{"formula": "HfZrTi2O8", "sg": "#89", "xc": "MACE-MPA-0 (machine-learned potential)", "lowest optical phonon at the zone centre (negative if imaginary) [cm⁻¹]": 52.75}
{"formula": "Sb2S3 (antimony trisulfide)", "case": "2D sheet, uniaxial Δa/a0 = -0.8%, with a the shortest lattice vector", "xc": "HSE06@PBE", "calculated band gap [eV]": 1.23}
{"formula": "Ti2TaRh6Pt3", "sg": "#25", "xc": "PET-OMat-S (machine-learned potential)", "shear modulus (Hill average) [GPa]": 139.5, "Young's modulus (Hill average) [GPa]": 350.5, "Poisson's ratio (Hill average)": 0.256, "longitudinal speed of sound in a polycrystal [km/s]": 5.535, "transverse speed of sound in a polycrystal [km/s]": 3.170, "elastic Debye temperature [K]": 427.6}
{"formula": "RuCoNiSi6", "sg": "#156", "case": "under 4.5 GPa", "xc": "DFT-PBEsol", "density of states within about 0.2 eV of the Fermi level [states/eV per atom]": 0.327}
{"formula": "VNbO4", "sg": "Pmma", "xc": "DFT-PBE", "longest distance from V to its first shell of neighbours [Å]": 2.036}
{"formula": "In3PAsSb", "sg": "#8", "case": "(001) biaxial strain, ε∥ = -3.6%, ε⊥ = 0", "xc": "MACE-MPA-0 (machine-learned potential)", "energy relative to the unstrained cell [meV/atom]": 30.78, "mean in-plane stress, positive in tension [GPa]": -4.857}
{"formula": "TiCu", "sg": "P-6m2", "case": "-2.4% biaxial strain in the (0001) plane", "experiment": "unstrained TiCu (amorphous): density = 6.25 g/cm³", "xc": "DFT-PBEsol", "lattice constant a [Å]": 2.591, "lattice constant c [Å]": 4.592, "density [g/cm³]": 6.928, "mean distance to the nearest neighbour [Å]": 2.591, "shortest distance from Cu to its first shell of neighbours [Å]": 2.591, "longest distance from Cu to its first shell of neighbours [Å]": 2.740}
{"formula": "Hg2MgSTe2", "sg": "Imm2", "xc": "RPBE+D3", "remark": "doubtful: it includes the strain energy of another functional's geometry", "formation energy [eV per atom]": -0.37}
{"formula": "L12 Ni3Fe", "experiment": "volume = 11.14 Å³/atom (diffraction)", "xc": "SCAN", "volume [Å³ per atom]": 10.7}
{"formula": "paraelectric lithium tantalate", "experiment": "LiTaO3 (R3c): volume = 10.57 Å³/atom (293 K, diffraction)", "xc": "DFT-PBE", "volume [Å³ per atom]": 10.8}
{"formula": "Ga3Al2Sb5", "sg": "#160", "xc": "DFT-PBE", "lattice constant a [Å]": 4.402, "lattice constant c [Å]": 53.84, "density [g/cm³]": 4.808, "mean distance to the nearest neighbour [Å]": 2.693, "shortest distance from Ga to its first shell of neighbours [Å]": 2.688, "longest distance from Ga to its first shell of neighbours [Å]": 2.697}
{"formula": "Sr2TiSnO6", "sg": "#25", "xc": "DFT-r2SCAN", "calculated band gap [eV]": 2.61}